First-principles data

| formula | space group | system | functional | remark | result | measured |
|---|---|---|---|---|---|---|
| Cu2AuBe2 intermetallic | I4/mmm | - | r2SCAN | with spin-orbit coupling | E_compound − E_competing phases 42 meV atom⁻¹ | - |
| CaNiZn2 | Cmcm | (041) surface, no spin | r2SCAN | - | work function φ 3.5 eV | - |
| strontium yttrium telluride SrY2Te4 | P2/m | - | HSE06 | - | theoretical energy band gap 1.3 eV | - |
| weberite-type TaLa3O7 | Cmcm | Ca atom occupying a La lattice site | derived from HSE06, and from the study of a defect (r2SCAN, against HSE06's band edges) | - | energy distance of the dopant acceptor level from the valence or conduction band edge, whichever is closer 0.96 eV | - |
| orthorhombic BaCO3 | Pnma | - | r2SCAN | - | incompressibility 54 GPa | bulk modulus 50.4 GPa (witherite, single crystal, 298 K, high-pressure X-ray diffraction) |
| calcium aluminum phosphide CaAl2P2 | P63/mmc | - | r2SCAN+rVV10 | - | volume per atom 21 Å3/atom | - |
| LiVSiS3 | P-31m | - | r2SCAN+rVV10 | - | theoretical energy band gap 2.0 eV | - |
| LaAl3 | Cmcm | - | r2SCAN | - | E_form -0.5 eV per atom | LaAl3 (P63/mmc): formation enthalpy -176 kJ/mol (powder, direct calorimetry) |